With GGA-PBEsol, we obtain for Sn$_{2}$GaAlCa$_{2}$H$_{2}$ [P3m1, trigonal] an average volume per atom of 19.7 Å^3/atom.
With HSE06+D3, we obtain for CH$_{6}$N$_{4}$O$_{4}$ [P2$_{1}$/c, monoclinic] (at a pressure of 4 GPa) an average volume per atom of 7.7 Å^3/atom. Measurements on CH6N4O4 (P21/c) at ambient pressure find a volume of 9.09 Å³/atom (296 K, diffraction).
With r²SCAN, we obtain for NiAl [C2/m, monoclinic] (biaxial ε$_{∥}$ = -3%, (001) plane) an average volume per atom of 12.1 Å^3/atom. Experimentally, unstrained NiAl (Pm-3m) has a volume of 11.96 Å³/atom (diffraction).
With r²SCAN, we obtain for Zn$_{5}$Hg$_{3}$S$_{6}$Se$_{2}$ [P3m1, trigonal] (biaxial ε$_{∥}$ = +0.8%, (0001) plane) an average volume per atom of 22.8 Å^3/atom.
With DFT-LDA, we obtain for AlNi$_{2}$Ti [P4/mmm, tetragonal] an average volume per atom of 12.2 Å^3/atom.
Calculations on SnZnAs$_{2}$ [Pmm2, orthorhombic] with r²SCAN yield an average volume per atom of 25.3 Å^3/atom. Experiment gives SnZnAs2 (I-42d) a volume of 25.04 Å³/atom (diffraction).
Calculations on MoTiS$_{4}$ [P$\bar{6}$m2, hexagonal] with GFN1-xTB (tight binding) (remark: doubtful: it relaxed to a cell whose proportions differ from the given one's by over 8%) yield an average volume per atom of 17.6 Å^3/atom.
With PET-OMat-S (machine-learned potential), we obtain for Ga$_{2}$Al$_{2}$N$_{3}$As [P3m1, trigonal] an average volume per atom of 13.7 Å^3/atom.
With r2SCAN+rVV10, we obtain for hexagonal GeSb$_{4}$Te$_{7}$ an average volume per atom of 31.8 Å^3/atom.
Calculations on Pd12AuSn3 [P4/mmm] (-2% uniaxial strain along [001]) with GGA-PBEsol yield an average volume per atom of 15.5 Å^3/atom.
With GGA-PBEsol, we obtain for Tl$_{4}$SeS [R$\bar{3}$m, rhombohedral] an average volume per atom of 30.2 Å^3/atom.
With r2SCAN+D3(BJ)-ATM, we obtain for C$_{2}$H$_{9}$N$_{4}$O$_{4}$As [Cc, monoclinic] (at a pressure of 1 GPa) an average volume per atom of 8.7 Å^3/atom.
With PET-OMat-S (machine-learned potential), we obtain for Fe2CoNi5 [Pmmm] an average volume per atom of 11.0 Å^3/atom.
Calculations on CdInAgSiSe$_{4}$ [I$\bar{4}$, tetragonal] with GGA-PBEsol yield an average volume per atom of 28.0 Å^3/atom.
Calculations on Ta$_{3}$Hf$_{2}$W$_{3}$C$_{8}$ [P2/m, monoclinic] with MACE-MPA-0 (machine-learned potential) yield an average volume per atom of 11.1 Å^3/atom.
Calculations on Cu$_{5}$AuAg$_{2}$ [Amm2, orthorhombic] (at a pressure of 5 GPa) with GGA-PBEsol yield an average volume per atom of 13.0 Å^3/atom.